formula; symmetry; system; measured; method; mean atomic volume [Å3/atom]
Bi2 Hf1 O7 Te1; P1, #1; -; -; r2SCAN+D3; 15.0
F20 Fe5 Li9; C2, #5; -; -; r2SCAN+U; 11.0
LaRhTe; F-43m; -; -; r2SCAN; 25.5
Ga2 Mn4 Sn1 Zr1; I4/mmm, #139; -; -; r2SCAN+rVV10; 16.1
Mn3 O10 Sr4; Cmce, #64; -; volume 12.58 Å³/atom (293 K, diffraction); r2SCAN+U; 12.6
Au1 I1 K2 O1; Pmma, #51; -; -; r2SCAN; 26.6
Zn(OH)₂·2H₂O; C2, #5; -; -; r2SCAN+rVV10; 8.0
lead tetrafluoride; I4/mmm, #139; -; volume 14.48 Å³/atom (diffraction); r2SCANh; 14.5
Nb2CBi2; R-3m; -; -; r2SCAN+rVV10; 20.8
As1 Cu1 Fe1 O5; C2/c, #15; -; -; HSE06; 11.9
F6 Fe1 Li1 Mn1; P321, #150; -; -; r2SCAN+U; 11.5
PbSbO2I; I4mm; no spin; -; vdW-DF-cx; 21.0